Sr2FeO3Br (P4/nmm): theory against experiment

Lattice constant a: calculated: r²SCAN+D3(BJ) 3.941 Å | measured: 3.931 Å (diffraction)
Volume: calculated: r²SCAN+D3(BJ) 16.76 Å³/atom; r²SCAN 17.16 Å³/atom; GGA-PBE 18.27 Å³/atom; r²SCAN+U+rVV10 16.71 Å³/atom; r²SCAN+U 17.22 Å³/atom; r²SCAN+rVV10 16.65 Å³/atom; rev-vdW-DF2 16.74 Å³/atom | measured: 16.72 Å³/atom (diffraction)
Lattice constant c: calculated: r²SCAN+D3(BJ) 15.11 Å | measured: 15.152 Å (diffraction)